Simulation summary

When Ti6Al2O (P-3m1) is calculated with GGA-PBEsol, the cell volume per atom is 14.7 Å³/atom.

We ran HSE on tetragonal CoPt4Ni intermetallic (P4/mmm, #123) (+0.75% uniaxial strain along [100]) and found that its cell volume per atom is 14.3 Å³/atom.

We ran PET-MAD-S 1.6 (machine-learned potential) on tetragonal barium magnesium bismuth fluoride (BaMgBiF) (P4/nmm, #129) (-2% biaxial strain in the (001) plane) and found that its cell volume per atom is 26.5 Å³/atom.

When cubic perovskite BaNbO3 (Pm-3m) (at 5 GPa) is calculated with r²SCAN, the cell volume per atom is 13.4 Å³/atom. In experiments on BaNbO3 (Pm-3m) at ambient pressure, the volume is 13.18 Å³/atom (diffraction).

We ran rVV10 on trigonal PtHf2S5Se (P3m1, #156) (+2% uniaxial strain along [1-100]) and found that its cell volume per atom is 22.3 Å³/atom.

We ran HISS on hexagonal titanium zinc indium oxide (Ti4ZnInO2) (P-6m2, #187) (-1.2% biaxial strain in the (10-10) plane) and found that its cell volume per atom is 13.1 Å³/atom.

We ran DFT-LDA on CBiO3 (R-3m) and found that its cell volume per atom is 12.7 Å³/atom.

When orthorhombic Y2Ir2Cu intermetallic (Immm, #71) is calculated with DFT-LDA, the cell volume per atom is 18.6 Å³/atom.